First-principles data

## antifluorite Na2Se in Fm-3m
LDA results
volume: 24.5 Å³ per atom
expt.: volume 26.31 Å³/atom (diffraction)

## (100)-oriented SnSi5 surface in I-4m2, 5.9 Å thick hydrogen-passivated film
PBEsol results
distance between the film's outermost nuclei other than H: 4.090 Å
shortest distance between two atoms other than H: 2.340 Å

## HfZrS3Se in P3m1, P substituting for S (site 1 of 3), 1 in 12
PBE+D3(BJ) results
lattice constant a: 3.644 Å
lattice constant c: 11.50 Å
mean distance from the doped site to its 3 nearest neighbours: 2.575 Å
change in volume per atom: -1.321 %

## (100)-oriented ZrCuSiAs surface in P4/nmm, thickness t = 5.5 Å
RPBE results
work function: 4.41 eV

## (10-10)-oriented MnFeTe2 surface in P-3m1, thickness t = 7.0 Å
PBEsol results
magnetic moment: 1.25 μB per atom

## ordered In0.75Ga0.25Se in P3m1, neutral point defect V_Ga, 32 atoms per supercell
PBE+D3(BJ) results
mean outward shift of the defect site's first shell of neighbours: -0.537 Å
largest shift of a host atom: 1.181 Å

## cubic CaSnO3
SevenNet-0 (machine-learned potential) results
volume: 13.4 Å³ per atom
expt.: volume 12.28 Å³/atom (diffraction)

## PtAuSn4 in R-3m
PBE results
remark: doubtful
density of states within about 0.4 eV of the Fermi level: 0.487 states/eV per atom

## Si3GeSn2 in P3m1, (11-20) surface, 4.2 Å film, hydrogen-capped
HSE06 results
theoretical smallest direct gap: 2.686 eV

## ordered Cs0.25Rb0.75Au in P4/mmm, point defect Cd_Au, 6.25% Cd substitution
LDA results
lattice constant a: 5.768 Å
lattice constant c: 7.488 Å
mean distance from the doped site to its 14 nearest neighbours: 3.731 Å
change in volume per atom: 1.239 %

## NbP in I41md, (110) surface, 3.5 Å film
r2SCAN results
surface energy: 2.18 J/m²

## (101)-oriented Bi2O2S surface in I4/mmm, thickness t = 3.6 Å
r2SCAN+D3(BJ) results
electron affinity: 3.18 eV

## Zr3CN2 in I4/mmm, (001) surface, 6.9 Å film
PBE results
work function: 2.30 eV

## GeSb2Te4 in R3m, isolated sheet, number of layers: 1
LDA results
remark: doubtful
electron affinity: 4.48 eV

## BaSb2O6 in P-31m, neutral point defect V_Sb, relative to the pure elements, supercell of 27 atoms
PBEsol results
formation energy: 13.55 eV

## WMo, (010) film, about 9 Å thick ({110} on the underlying cubic axes)
PBEsol results
density of states within about 0.2 eV of the Fermi level: 0.811 states/eV per atom

## InS, isolated sheet
PBE results
electron affinity: 4.58 eV

## Pb2Ti2O5S in Amm2
PBE results
shear modulus (Hill average): 22.30 GPa
Young's modulus (Hill average): 59.49 GPa
Poisson's ratio (Hill average): 0.334
longitudinal speed of sound in a polycrystal: 3.719 km/s
transverse speed of sound in a polycrystal: 1.858 km/s
elastic Debye temperature: 246.3 K

## GeSb2Se2Te2 in R3m, sheet, 1 layer
rVV10 results
remark: doubtful
ionization energy: 5.92 eV

## (10-10)-oriented hexagonal-diamond Ge surface in P63/mmc, 3.5 Å thick hydrogen-passivated film
PBEsol results
ionization energy: 4.80 eV

## K2NaCl3 in P-3m1, point defect O_Cl (next to 6 K), on 1 of 12 sublattice sites
PBEsol results
remark: doubtful
largest spin moment on one atom: 0.734 μB

## BN in Fmm2, neutral point defect O_i, B-rich environment, 24 atoms per supercell
r2SCAN results
remark: doubtful: it includes the strain energy of another functional's geometry
formation energy: 1.77 eV

## KF in Fm-3m, (001) surface, 21.3 Å film
PBE+D4 results
ionization energy: 6.01 eV
expt.: KF (Fm-3m): ionisation energy 10.44 eV (photoelectric threshold)

## ordered W0.5Mo0.5Al5 in P312, point defect Zn_Al (site 3 of 5), on 1 of 30 sublattice sites
PET-OMat-S (machine-learned potential) results
substitution energy: 0.44 eV

## (001)-oriented B27 TiSi surface, thickness t = 7.4 Å
PBEsol results
density of states within about 0.2 eV of the Fermi level: 1.035 states/eV per atom

## (110)-oriented zinc-blende HgSe surface in F-43m, thickness t = 10.9 Å
LDA results
electron affinity: 5.23 eV

## InAlO3 in Cm
HSE06@PBE results
theoretical band gap: 3.38 eV

## ordered Ba0.5Sr0.5F2 in R-3m
HSE06@PBE results
theoretical band gap: 8.58 eV

## (001)-oriented LiScTe4 surface in P21/c, thickness t = 7.0 Å
PBE results
ionization energy: 4.78 eV

## Mn2As, (100)-cut slab, approximately 7 Å thick, with Fe on the outermost Mn sites
PBEsol results
magnetic moment: 1.68 μB per atom

## Sn4Ge3C in P-43m
PET-OMAD-S (machine-learned potential) results
formation energy: 0.33 eV per atom

## Nb3W in Fm-3m, (110) surface, 4.6 Å film
PW91 results
work function: 4.44 eV